DFT results

When a neutral Al vacancy (site 2 of 2) in Ga2AlN3 [P3m1] (48-atom cell) is calculated with PBEsol (remark: doubtful), the calculated largest gap near E_F is 1.093 eV and the calculated energy separation between the highest filled and lowest empty states is 0.000 eV. In the lab, Ga2AlN3 (alloy, P63mc) shows a band gap of 4.09 eV (film, photoluminescence peak).

When a nanosheet of monoclinic Mo2SeTe3 [Pm] (layer count 2) is calculated with PBE+D3(BJ), the mean NN distance is 2.657 Å, the separation of the outermost nuclei along the surface normal is 23.58 Å and the average interlayer distance d is 13.14 Å.

When a neutral La vacancy defect (8-fold site) in tetragonal La2Sb [I4/mmm] (Sb-rich environment, 30 atoms per supercell) is calculated with PBEsol, the formation energy E_f is -0.7 eV.

When monoclinic Al2As2Ga4P3Sb [Cm] is calculated with SCAN, the hole eff. mass (directional harmonic avg.) is 0.194 m0.

We ran PBE on the (11-20) surface of WC-type TaC [P-6m2] (9.2 Å film) and found that its vacuum work function is 4.1 eV. Measurements on TaC (Fm-3m) find a work function of 3.8 eV.

We ran PBE on the (010) C54-titanium disilicide surface (4.1 Å thick film) and found that its vacuum work function is 4.4 eV. As measured, TiSi2 (Fddd) has a work function of 3.95 eV.

We ran LDA on Cd incorporated on the In sublattice (site 1 of 2) in defect chalcopyrite zinc indium selenide (1-in-10 replacement) and found that its substitution energy E_sub is 1.0 eV.

When GeSiO4 [Cmmm] is calculated with PBE, the calculated E_g^dir is 3.073 eV.

We ran PBE on η-AuSn4 [Ccce] (remark: doubtful) and found that its density of electronic states g(E) within roughly 0.2 eV on either side of the Fermi level is 0.479 states/eV per atom.

When Sc incorporated on the Sb sublattice in triclinic Bi4Sb2Te9 [P-1] (1-in-4 replacement) is calculated with HSEsol, the calculated largest gap near E_F is 0.985 eV and the calculated energy separation between the highest filled and lowest empty states is 0.985 eV.

We ran PBE+D3 on a neutral P vacancy defect in trigonal Cd2IP [P3m1] (36-site supercell, all Δμ = 0 relative to the elemental phases) (remark: doubtful: it includes the strain energy of another functional's geometry) and found that its formation energy E_f is 0.8 eV.

When the (001) rutile-type molybdenum dioxide surface (5.4 Å thick film) is calculated with PBEsol, the density of electronic states g(E) within roughly 0.2 eV on either side of the Fermi level is 0.283 states/eV per atom.

We ran optB88-vdW on Sb substituting for S in RbLiS [P4/nmm] (1 in 8) and found that its total magnetization of the cell is 1 μB and its largest single-site spin moment (m_max) is 0.586 μB.

When monoclinic AlGaIn2O6 [Cm] is calculated with PBE, the formation energy per atom is -2.0 eV per atom.

We ran PET-OMAD-S (machine-learned potential) on germanium and found that its volume per atom is 23 Å3/atom. In the lab, it shows a volume of 22.64 Å³/atom (298 K, diffraction).

When orthorhombic C2Hf4N4NbZr [Amm2] is calculated with PBEsol, the calculated E_g is 0.0 eV.

We ran PBEsol on a neutral Cd-on-Te antisite in PbCdTe2 [R-3m] (28-atom cell, from the pure elements) (remark: doubtful: it includes the strain energy of another functional's geometry) and found that its formation energy E_f is 1.5 eV.

We ran LDA on neutral Ta on the Zr site in monoclinic S4TaZr [P2/m] (24-site supercell, all Δμ = 0 relative to the elemental phases) (remark: doubtful: it includes the strain energy of another functional's geometry) and found that its formation energy E_f is 1.8 eV.

When the (001) tetragonal NZr2 surface [P4_2/mnm] (6.5 Å thick film) is calculated with PBEsol, the density of electronic states g(E) within roughly 0.2 eV on either side of the Fermi level is 0.930 states/eV per atom.

We ran PBE0 on orthorhombic Al2As5In3 [Imm2] and found that its calculated E_g is 1.9 eV.

When Cu substituting for Pd in Pd [Fm-3m] (12.5% Cu) is calculated with r2SCAN, the unit-cell parameter a is 3.879 Å, the average distance from the dopant site to its 12 nearest neighbors is 2.743 Å and the volumetric strain based on volume per atom is -2.637 %.

When tetragonal C3Ta2Ti [I4/mmm] is calculated with PBEsol, the unit-cell parameter a is 3.113 Å and the c-axis length is 13.20 Å.

When the (010) monoclinic S3Sb4Te3 surface [Cm] (8.2 Å thick film) is calculated with PBEsol, the mean NN distance is 2.572 Å, the distance between the top and bottom atomic planes of the slab is 10.07 Å and the minimum atomic pair distance r_min is 2.428 Å.

When a film, in (100) orientation, of tantalum trialuminide (~8 Å thick) is calculated with PBE, the vacuum work function is 4.4 eV.

We ran PET-OMat-S (machine-learned potential) on a neutral N self-interstitial in monoclinic CN5Zr6 [P2/m] (24-site supercell, all Δμ = 0 relative to the elemental phases) and found that its formation energy E_f is 2.7 eV.

We ran r2SCAN on Sc incorporated on the Cr sublattice in cubic CrHfO6Sr2 [Fm-3m] (1-in-4 replacement) and found that its density of electronic states g(E) within roughly 0.4 eV on either side of the Fermi level is 0.183 states/eV per atom, its spin polarization around the Fermi energy is 94.69 %, its total magnetization of the cell is 5 μB and its largest single-site spin moment (m_max) is 1.754 μB.

When monoclinic AsGa4PSb2 [Pm] is calculated with HSE06+D3(BJ), the calculated largest gap near E_F is 0.726 eV and the calculated energy separation between the highest filled and lowest empty states is 0.726 eV.

When a neutral P vacancy defect in tetragonal tungsten phosphide [I4_1md] (periodic cell with 36 atoms) is calculated with PBEsol, the average displacement of first-nearest-neighbor atoms away from the defect site is -0.009 Å and the maximum displacement of a host atom from its unrelaxed position is 0.089 Å.

When trigonal CN2Nb2W [P3m1] is calculated with r2SCAN, the density of electronic states g(E) within roughly 0.2 eV on either side of the Fermi level is 0.146 states/eV per atom.

We ran r2SCAN on a nanosheet of In2SeTe (remark: doubtful) and found that its ionization potential (IP) is 5.8 eV.

When a nanosheet of CdI2-type magnesium iodide (1-layer slab) is calculated with rVV10, the cleavage energy is 0.2 J/m2.

When the (100) tetragonal AgAuCu2Sn2 surface [I4mm] (6.3 Å thick film) is calculated with PBE, the specific surface energy is 0.7 J/m2.